Calculated properties

Calculations on WSiC$_{2}$ (R3m) with RPBE yield a mean atomic volume of 12 Å^3/atom.
With LDA, we obtain for Hf$_{3}$ZrO$_{8}$ (P$\bar{4}$m2) (biaxially strained by +0.8% in the (110) plane) a mean atomic volume of 11 Å^3/atom.
With LDA, we obtain for t-ZrO$_{2}$ a mean atomic volume of 11 Å^3/atom. As measured, it has a volume of 11.16 Å³/atom (diffraction).
Calculations on LaYO3 (P-3m1) (-0.5% biaxial strain in the (10-10) plane) with MACE-MPA-0 (machine-learned potential) yield a mean atomic volume of 15 Å^3/atom.
With rev-vdW-DF2, we obtain for HfVS$_{4}$ (P$\bar{3}$m1) (biaxially strained by -1.2% in the (0001) plane) a mean atomic volume of 19 Å^3/atom.
Calculations on CaSrTi$_{2}$O$_{6}$ (Pmm2) with PBE yield a mean atomic volume of 12 Å^3/atom.
Calculations on TlBiS$_{2}$ (R$\bar{3}$m) with MACE-MPA-0 (machine-learned potential) yield a mean atomic volume of 28 Å^3/atom. Experiment gives TlBiS2 (R-3m) a volume of 26.59 Å³/atom (295 K, diffraction).
With PBE, we obtain for LuNbO$_{4}$ (Pmc2$_{1}$) a mean atomic volume of 12 Å^3/atom.
With PBE, we obtain for In$_{3}$V$_{3}$N$_{8}$ (P$\bar{6}$) a mean atomic volume of 15 Å^3/atom.
With GFN1-xTB (tight binding), we obtain for SiSn (Pmm2) a mean atomic volume of 27 Å^3/atom.
With PBEsol, we obtain for Hg$_{6}$SeTe$_{5}$ (P3m1) (remark: doubtful) a mean atomic volume of 34 Å^3/atom.
With PBE, we obtain for HfAg$_{3}$ (Pm$\bar{3}$m) a mean atomic volume of 19 Å^3/atom.